formula, space group, theory, remark, result, experiment
tetragonal SrCr2O7, "P42/nmc, no. 137", DFT-r2SCAN, -, ∂Eg/∂p -22.5 meV/GPa; calculated band gap volume deformation potential 0.95 eV; calculated V(∂Eg^dir/∂V) 0.46 eV; bulk modulus (K) 42.1 GPa, -
YSnO2N, P63cm, DFT-r2SCAN, -, ∂Eg/∂p 35.9 meV/GPa; calculated band gap volume deformation potential -6.15 eV; calculated V(∂Eg^dir/∂V) -6.88 eV; bulk modulus (K) 171 GPa, -
Ca2Ru2O7, Fd-3m, DFT-r2SCAN, -, ∂Eg/∂p -2.3 meV/GPa; calculated band gap volume deformation potential 0.39 eV; calculated V(∂Eg^dir/∂V) 0.27 eV; d(log moment)/d(log volume) 0.29; bulk modulus (K) 168 GPa, -
BaSn3S6, P21/m, r²SCAN+rVV10, -, ∂Eg/∂p -0.5 meV/GPa; calculated band gap volume deformation potential 0.02 eV; bulk modulus (K) 50.5 GPa, -
triclinic SrAg2SnSeS3, "P1, no. 1", r²SCAN+rVV10, -, ∂Eg/∂p -37.1 meV/GPa; calculated band gap volume deformation potential 1.54 eV; calculated V(∂Eg^dir/∂V) 1.26 eV; bulk modulus (K) 41.5 GPa, -
KMgPO4·6H2O, Pmn21, r²SCAN+rVV10, -, ∂Eg/∂p 125 meV/GPa; calculated band gap volume deformation potential -6.25 eV; calculated V(∂Eg^dir/∂V) -6.90 eV; bulk modulus (K) 49.9 GPa, -
monoclinic Mg2NbN3, "C2/m, no. 12", DFT-r2SCAN, -, ∂Eg/∂p -4.9 meV/GPa; calculated band gap volume deformation potential 0.96 eV; calculated V(∂Eg^dir/∂V) 0.29 eV; bulk modulus (K) 195 GPa, -
Ba3ScIrO6, R-3c, DFT-r2SCAN, -, ∂Eg/∂p 22.2 meV/GPa; calculated band gap volume deformation potential -2.57 eV; calculated V(∂Eg^dir/∂V) -2.57 eV; bulk modulus (K) 116 GPa, -
rhombohedral Sr3GaRhO6, "R-3c, no. 167", DFT-r2SCAN, -, ∂Eg/∂p 43.9 meV/GPa; calculated band gap volume deformation potential -5.54 eV; calculated V(∂Eg^dir/∂V) -5.27 eV; bulk modulus (K) 126 GPa, -
tetragonal Mg2RhH5, "P4/nmm, no. 129", DFT-r2SCAN, -, ∂Eg/∂p -1.9 meV/GPa; calculated band gap volume deformation potential 0.14 eV; calculated V(∂Eg^dir/∂V) 0.11 eV; bulk modulus (K) 72.9 GPa, -
orthorhombic CuMg14NiO16, "Pmmm, no. 47", r²SCAN+U, -, ∂Eg/∂p -8.4 meV/GPa; calculated band gap volume deformation potential 1.42 eV; d(log moment)/d(log volume) 0.19; bulk modulus (K) 169 GPa, -
trigonal AlGeSe3, "P-31m, no. 162", r²SCAN+rVV10, -, ∂Eg/∂p -25.9 meV/GPa; calculated band gap volume deformation potential 0.68 eV; bulk modulus (K) 26.4 GPa, -
BiCuF6, Fm-3m, DFT-r2SCAN, -, ∂Eg/∂p -25.3 meV/GPa; calculated band gap volume deformation potential 2.22 eV; calculated V(∂Eg^dir/∂V) 2.22 eV; d(log moment)/d(log volume) 0.49; bulk modulus (K) 87.7 GPa, -
orthorhombic Ba2PtO3, "Immm, no. 71", DFT-r2SCAN, -, ∂Eg/∂p 7.9 meV/GPa; calculated band gap volume deformation potential -0.77 eV; bulk modulus (K) 97.9 GPa, -
trigonal BaGe4O9, "P321, no. 150", DFT-r2SCAN, -, ∂Eg/∂p 64.2 meV/GPa; calculated band gap volume deformation potential -6.34 eV; calculated V(∂Eg^dir/∂V) -6.34 eV; bulk modulus (K) 98.8 GPa, -
trigonal ordered Cd0.5Zn0.5S, "P3m1, no. 156", DFT-r2SCAN, -, ∂Eg/∂p 36.6 meV/GPa; calculated band gap volume deformation potential -2.42 eV; calculated V(∂Eg^dir/∂V) -2.42 eV; bulk modulus (K) 66.2 GPa, Cd0.5Zn0.5S (alloy): pressure slope of the gap = 53 meV/GPa
BaNd2O4, Pnma, DFT-r2SCAN, 4f levels left out, ∂Eg/∂p -3.2 meV/GPa; calculated band gap volume deformation potential 0.31 eV; calculated V(∂Eg^dir/∂V) 0.31 eV; bulk modulus (K) 97.2 GPa, -
monoclinic KAlP2O7, "P21/c, no. 14", DFT-r2SCAN, -, ∂Eg/∂p 60.0 meV/GPa; calculated band gap volume deformation potential -4.14 eV; calculated V(∂Eg^dir/∂V) -5.31 eV; bulk modulus (K) 68.9 GPa, -
SrZnS2, Pnma, DFT-r2SCAN, -, ∂Eg/∂p -105 meV/GPa; calculated band gap volume deformation potential 4.58 eV; calculated V(∂Eg^dir/∂V) 4.58 eV; bulk modulus (K) 43.7 GPa, -
Ca3AlP3, Pnma, DFT-r2SCAN, -, ∂Eg/∂p -38.3 meV/GPa; calculated band gap volume deformation potential 2.07 eV; calculated V(∂Eg^dir/∂V) 2.07 eV; bulk modulus (K) 53.9 GPa, -
Cd(OH)2, Cm, DFT-r2SCAN, -, ∂Eg/∂p 19.6 meV/GPa; calculated band gap volume deformation potential -1.24 eV; calculated V(∂Eg^dir/∂V) -0.67 eV; bulk modulus (K) 63.4 GPa, "Cd(OH)2 (P-3m1): bulk modulus = 37.6 GPa (powder, 300 K, X-ray diffraction in a diamond anvil cell)"
triclinic C44H26, "P-1, no. 2", r²SCAN+rVV10, -, ∂Eg/∂p -155 meV/GPa; calculated band gap volume deformation potential 1.96 eV; calculated V(∂Eg^dir/∂V) 2.06 eV; bulk modulus (K) 12.6 GPa, -
triclinic C7H5NdO7S, "P-1, no. 2", r²SCAN+rVV10, 4f levels left out, ∂Eg/∂p -9.4 meV/GPa; calculated band gap volume deformation potential 0.35 eV; calculated V(∂Eg^dir/∂V) 0.03 eV; bulk modulus (K) 37.6 GPa, -
monoclinic Hg2Br3F, "C2/m, no. 12", r²SCAN+rVV10, -, ∂Eg/∂p -317 meV/GPa; calculated band gap volume deformation potential 2.46 eV; calculated V(∂Eg^dir/∂V) 1.65 eV; bulk modulus (K) 7.8 GPa, -
Rb5AuAs2, P63/mmc, r²SCAN+rVV10, -, ∂Eg/∂p 108 meV/GPa; calculated band gap volume deformation potential -1.96 eV; calculated V(∂Eg^dir/∂V) -2.63 eV; bulk modulus (K) 18.2 GPa, -
trigonal Sr2CaS3, "P-3m1, no. 164", r²SCAN+rVV10, -, ∂Eg/∂p -37.8 meV/GPa; calculated band gap volume deformation potential 2.16 eV; calculated V(∂Eg^dir/∂V) 1.87 eV; bulk modulus (K) 57.0 GPa, -
chalcopyrite CuFeS2, -, DFT-r2SCAN, -, ∂Eg/∂p -10.9 meV/GPa; calculated band gap volume deformation potential 0.91 eV; calculated V(∂Eg^dir/∂V) 0.70 eV; d(log moment)/d(log volume) 0.37; bulk modulus (K) 83.6 GPa, "bulk modulus = 69.9 GPa (chalcopyrite, tetragonal, powder, high-pressure X-ray diffraction)"
tetragonal Tl9GdTe6, "I4/m, no. 87", r²SCAN+rVV10, -, ∂Eg/∂p -94.7 meV/GPa; calculated band gap volume deformation potential 2.87 eV; calculated V(∂Eg^dir/∂V) 2.17 eV; d(log moment)/d(log volume) 0.00; bulk modulus (K) 30.3 GPa, -
tetragonal CrNbF6, "I4/mmm, no. 139", r²SCAN+U, -, ∂Eg/∂p -31.2 meV/GPa; calculated band gap volume deformation potential 1.64 eV; calculated V(∂Eg^dir/∂V) 1.61 eV; d(log moment)/d(log volume) 0.15; bulk modulus (K) 52.6 GPa, -
B-type Tm2O3, -, DFT-r2SCAN, 4f levels left out, ∂Eg/∂p 9.5 meV/GPa; calculated band gap volume deformation potential -1.61 eV; bulk modulus (K) 170 GPa, "bulk modulus = 169 GPa (powder, pressure-volume equation of state)"
horváthite-(Y) (NaY(CO3)F2), -, DFT-r2SCAN, -, ∂Eg/∂p 16.2 meV/GPa; calculated band gap volume deformation potential -1.21 eV; calculated V(∂Eg^dir/∂V) -0.88 eV; bulk modulus (K) 74.5 GPa, -
monoclinic Sr3MoO6, "P21/c, no. 14", DFT-r2SCAN, -, ∂Eg/∂p 11.6 meV/GPa; calculated band gap volume deformation potential -1.34 eV; calculated V(∂Eg^dir/∂V) -1.69 eV; bulk modulus (K) 116 GPa, -